Simulation summary

Measurements on Ta2O5 (Amm2) find a band gap of 4.0 eV (powder, diffuse reflectance). When Ta2O5 in Pbam is calculated with PBEsol, the calculated smallest direct gap is 2.962 eV.